Simulation summary

rhombohedral ordered Cd0.8Zn0.2Te in R3m, No. 160 by GW (G0W0 from r2SCAN) => calculated min. direct gap 1.78 eV, Z_VBM 0.78, QP weight at the CBM 0.80, calculated electronic band gap Eg with SOC included 1.52 eV, calculated spin-orbit-corrected direct band-gap energy 1.52 eV [experimental value: Cd0.8Zn0.2Te (alloy, F-43m): optical gap 1.57 eV (300 K, transmission cut-on energy, optical transmission); Cd0.8Zn0.2Te (alloy, F-43m): band gap 1.57 eV (300 K, optical transmission cut-on)]
trigonal LaCrTeO6 in P-31c, No. 163 by HSE06 => calculated min. direct gap 4.58 eV, calculated electronic band gap Eg with SOC included 4.50 eV
monoclinic Ba2BS6 in P21/c, No. 14 by HSE06 => calculated min. direct gap 3.24 eV, calculated electronic band gap Eg with SOC included 3.24 eV
orthorhombic CdNpO4 in Cmmm, No. 65 by HSE06 => calculated min. direct gap 3.31 eV
triclinic Li2FeV(PO4)2(OH)2 in P-1, No. 2 by HSE06 => calculated min. direct gap 2.72 eV
triclinic CuC10N2H8I2Cl2 in P-1, No. 2 by HSE06 => calculated min. direct gap 3.08 eV, calculated electronic band gap Eg with SOC included 3.06 eV
cubic Ra2PtPuO6 in Fm-3m, No. 225 by r²SCAN => calculated min. direct gap 1.16 eV, calculated electronic band gap Eg with SOC included 1.03 eV
HgCdSe2 in P3m1 by GW (G0W0 from HSE06) => calculated min. direct gap 0.81 eV, Z_VBM 0.75, QP weight at the CBM 0.79
C8H7BF4O2Si in P-1 by HSE06 => calculated min. direct gap 4.58 eV, calculated electronic band gap Eg with SOC included 4.55 eV
monoclinic Li2LaCeS4 in P2/m, No. 10 by HSE06 => calculated min. direct gap 2.72 eV
triclinic C18H26CuN4O4 in P-1, No. 2 by HSE06 => calculated min. direct gap 3.72 eV
Fr3PbHg2F9 in P-3m1 by HSE06 => calculated min. direct gap 3.97 eV, calculated electronic band gap Eg with SOC included 2.63 eV, calculated spin-orbit-corrected direct band-gap energy 3.87 eV